Within HSE, Ba₂ZnHgO₄ (space group P2₁/m) (2 + 2 superlattice) is found to have a calculated band-gap energy of 3.77 eV. SnSb (tin antimonide) (space group Pmma) (1 + 1 superlattice) was studied in HSE, where its calculated band-gap energy equals 0.00 eV. As measured, SnSb (alloy, R-3m) has a band gap of 0 eV (metallic, no gap). Within HSE, Ba₂Ca₄SeTe₅ (space group C2/m) is found to have a calculated band-gap energy of 2.28 eV. Sr₂LiAgIn₄Sn₂ (space group Amm2) (1 + 1 superlattice) was studied in r²SCAN, where its calculated band-gap energy equals 0.00 eV.